DFT results

Q: What does HISS give for Ga2BAs3 (space group I-4m2)?
A: The calculated bandgap is 1.6 eV.

Q: What does DFT (r2SCAN) give for BaCaMn4Bi4 (space group Pm) (remark: not the ground state)?
A: The calculated bandgap is 0.0 eV.

Task: estimate the evGW0@r²SCAN result for CaBiSbO6 (space group P312).
Answer: calculated bandgap 4.0 eV

Q: What does HSE12s give for Ag4In (0001) (space group R-3m) (11.7 Å slab)?
A: The calculated bandgap is 0.0 eV.

Q: What does DFT (PBEsol) give for Mg3Ga2Al (space group Ibam)?
A: The calculated bandgap is 0.0 eV.

Q: What does hybrid DFT (HSE06) give for the (11-20) surface of KIrS2 (space group R3m) (9.2 Å film)?
A: The calculated bandgap is 1.2 eV.

Task: estimate the DFT (PBEsol) result for Ti5Se4 (001) (space group I4/m) (6.9 Å slab).
Answer: calculated bandgap 0.0 eV

Q: What does BEEF-vdW give for the (101) surface of Ca5Ag4Zn (space group P4/mmm) (7.2 Å film)?
A: The calculated bandgap is 0.0 eV.

Q: What does rev-vdW-DF2 give for TaWMo (100) (space group Fmm2) (6.4 Å slab)?
A: The calculated bandgap is 0.0 eV.

Q: What does hybrid DFT (HSE06) give for EuZn2 (space group Imma)?
A: The calculated bandgap is 0.0 eV.

Task: estimate the MS1 result for the (010) surface of SrAuP (space group Cmc21) (11.5 Å film).
Answer: calculated bandgap 0.2 eV

Q: What does PBE0@PBE give for a two-dimensional (2D) nanosheet of ordered GaTe0.5Se0.5 (space group P3m1) (1-layer)?
A: The calculated bandgap is 2.7 eV.
When GaTe0.5Se0.5 (alloy, monoclinic, C2/m) is measured, the band gap is 1.8 eV (nanostructure, photoluminescence).

Q: What does HSEsol+SOC give for Ba2Ag (100) (space group I4/mmm) (12.2 Å slab)?
A: The calculated bandgap is 0.0 eV.

Task: estimate the DFT (PBEsol) result for VNiGa (space group P-6m2).
Answer: calculated bandgap 0.0 eV

Q: What does HISS give for a two-dimensional (2D) nanosheet of TaPt2S3Se3 (space group Cm) (1-layer)?
A: The calculated bandgap is 0.0 eV.

Task: estimate the DFT (r2SCAN) result for Cd2ZnS2Te (010) (space group Cm) (4.1 Å slab).
Answer: calculated bandgap 2.7 eV

Q: What does PBEsol+D3 give for Cs8Ag3AuBi4 (space group C2/m)?
A: The calculated bandgap is 1.0 eV.

Q: What does DFT (r2SCAN) give for the (10-10) surface of Ca3CuIn3Si2 (space group P-62m) (18.7 Å film)?
A: The calculated bandgap is 0.0 eV.

Task: estimate the rMS-RPBEl result for Zr2Ge (space group I4/mcm).
Answer: calculated bandgap 0.0 eV

Q: What does DFT (PBEsol) give for Nb4N3 (space group Fmmm)?
A: The calculated bandgap is 0.0 eV.
When Nb4N3 (tetragonal, I4/mmm) is measured, the band gap is 0 eV (a metal, no gap).

Q: What does DFT (r2SCAN) give for a thin (110)-oriented layer of RuPt3 (thickness ≈ 10 Å, indexed as {100} in the underlying cubic cell)?
A: The calculated bandgap is 0.0 eV.

Task: estimate the DFT (PBEsol) result for Al2S3 (space group Cm) (remark: doubtful: it relaxed to a cell whose proportions differ from the given one's by over 8%).
Answer: calculated bandgap 1.8 eV
In the lab, Al2S3 (P61) shows a band gap of 4.1 eV.

Task: estimate the HSE12s result for the (010) surface of Sr2Ag2In (space group C2/c) (6.1 Å film).
Answer: calculated bandgap 0.0 eV

Q: What does AM05 give for the (100) surface of PdAuAg4 (space group C2/m) (4.3 Å film)?
A: The calculated bandgap is 0.0 eV.

Task: estimate the DFT (PBEsol) result for NbAsSe (space group Immm).
Answer: calculated bandgap 0.0 eV

Task: estimate the rev-vdW-DF2 result for Sb2Ga2STe3Se2 (space group Cm).
Answer: calculated bandgap 0.0 eV

Task: estimate the DFT (LDA) result for the (001) surface of Pt2Ag (space group P21/m) (8.3 Å film).
Answer: calculated bandgap 0.0 eV

Q: What does hybrid DFT (HSE06) give for GaBP2 (11-20) (space group P3m1) (8.7 Å slab)?
A: The calculated bandgap is 1.5 eV.

Task: estimate the hybrid DFT (HSE06) result for RuPt2Ni2Al5 (110) (space group P4mm) (4.2 Å slab).
Answer: calculated bandgap 0.0 eV

Task: estimate the HISS result for a sheet of Hf2SnS5Se (space group Cm) (2 layers).
Answer: calculated bandgap 1.8 eV

Task: estimate the hybrid DFT (HSE06) result for Ru (11-20) (space group R-3m) (6.7 Å slab).
Answer: calculated bandgap 0.0 eV
When bulk Ru (P63/mmc) is measured, the band gap is 0 eV (a metal, no gap).

Task: estimate the r²SCANh result for Ga4SeSTe4 (space group Cm).
Answer: calculated bandgap 2.2 eV